First-principles data

| Crystal | Symmetry | System | Method | Remark | Calculated band gap [eV] | observed |
|---|---|---|---|---|---|---|
| gamma-P3N5 | Imm2 | - | DFT-HSE06 | - | 4.15 | P3N5 (amorphous): optical gap = 5.1 eV (film, approximate value) |
| ErO₆Sc₃ | Ibca, orthorhombic | - | DFT-HSE06 | 4f levels left out | 5.79 | - |
| F₂Ge | P2₁2₁2₁, orthorhombic | - | DFT-HSE06 | - | 5.21 | - |
| BaNi2P2 | I4/mmm | - | DFT-PBEsol | - | 0.00 | band gap = 0 eV (122 type, a metal, no gap) |
| MgN₆ | Pnnm, orthorhombic | - | DFT-r2SCAN | - | 3.91 | - |
| GeHfS | P4/nmm, tetragonal | - | DFT-PBEsol | - | 0.00 | - |
| Ac3GaO6 | Cmc21 | start: r²SCAN | GW (G0W0@r2SCAN) | - | 5.36 | - |
| Au₃BrRb₄ | Im3̄m, cubic | start: r²SCAN | GW (G0W0@r2SCAN) | - | 2.76 | - |
| CuP₅Sn₃Zn | C2, monoclinic | - | DFT-HSE06 | - | 0.89 | - |
| Cl₃MgTl | P6₃/mmc, hexagonal | - | DFT-HSE06 | - | 5.53 | - |
| IOSc | C2/m, monoclinic | - | r2SCAN+D4 | - | 2.31 | - |
| KSnCl3 | Pnma | - | DFT-HSE06 | - | 3.93 | - |
| P₂Pd | C2/c, monoclinic | - | DFT-HSE06 | - | 1.00 | band gap = 0.65 eV |
| ordered Zr₀.₅Ti₀.₅O₂ | Pc, monoclinic | - | DFT-HSE06 | - | 4.83 | Zr0.5Ti0.5O2 (alloy, Pbcn): band gap = 3.65 eV (diffuse reflectance at room temperature) |
| CuEr₃S₇Si | P6₃, hexagonal | - | r2SCAN+rVV10 | 4f levels left out | 2.10 | - |
| Na₂Nb₃O₉Tl | P3c1, trigonal | - | DD-r2SCANH with spin-orbit coupling | - | 2.77 | - |
| F₂Rb | I4/mmm, tetragonal | - | r2SCAN+rVV10 | - | 2.43 | - |
| Na₃S₄V | I4̄3m, cubic | - | DFT-HSE06 | - | 1.95 | Na3S4V (P-421c): optical gap = 2.1 eV (roughly, at an unstated temperature, by diffuse reflectance, on a powder) |
| delta-Pd2Al3 | P-3m1 | - | rev-vdW-DF2 | - | 0.00 | - |
| KSrSb | F-43m | - | DFT-r2SCAN | - | 1.77 | - |
| H₂PbSc₂ | I4/mmm, tetragonal | - | DFT-r2SCAN | - | 0.00 | - |
| S₃Ti | P2₁/m, monoclinic | - | DFT-HSE06 | - | 1.08 | band gap = 0.9 eV (77 K, photocurrent spectroscopy) |
| KNiP₃ | I4̄m2, tetragonal | - | DFT-PBEsol | - | 0.00 | - |
| Cl₅Rb | I4/mmm, tetragonal | - | G0W0 with spin-orbit coupling | - | 4.08 | - |
| Cl₅K₃NRe | P1, triclinic | - | DFT-HSE06 | - | 2.14 | - |
| AsO₃Sb | R3m, rhombohedral | - | DFT-HSE06 | - | 3.97 | - |
| F₂Mg | I4/m, tetragonal | - | DFT-HSE06 | - | 9.42 | F2Mg (P42/mnm): band gap = 12.0 eV |
| ThZrN2I2 | Pmmn | - | DFT-HSE06 | - | 1.70 | - |
| HfSe₃ | P2₁/m, monoclinic | - | HSE06 with spin-orbit coupling | - | 0.89 | optical gap = 1.02 eV (ZrSe3 type, diffuse reflectance spectroscopy) |
| B₂Fe₂Y | I4/mmm, tetragonal | - | DFT-PBEsol | - | 0.00 | - |
| RbSbClF3 | I-42m | - | DFT-HSE06 | - | 4.72 | - |
| LiWO₃(OH)·H₂O | P2₁, monoclinic | - | DFT-HSE06 | - | 3.74 | - |